First-principles data

crystal	space group	theory	result	experiment
hexagonal uranium rhodium boride (URh3B2)	P6/mmm, hexagonal	PBE	largest atomic moment 2.10 μB; magnetisation 0.33 T; size of the spin polarisation at Fermi level 74 %; lead of parallel spins over the best other order 18 meV per magnetic atom	-
AgRuF7	C2/c	r2SCAN	formation energy -1.8 eV/atom	-
monoclinic Cl2OTa	C2/m, monoclinic	vdW-DF3-opt2	exfoliation energy 14.5 meV/Å²	-
orthorhombic iron niobium oxide (FeNbO4)	P21212, orthorhombic	r2SCAN+rVV10	calculated least direct gap 2.03 eV	FeNbO4 (alloy, Pbcn): band gap = 2.08 eV (photoelectrochemical spectral response)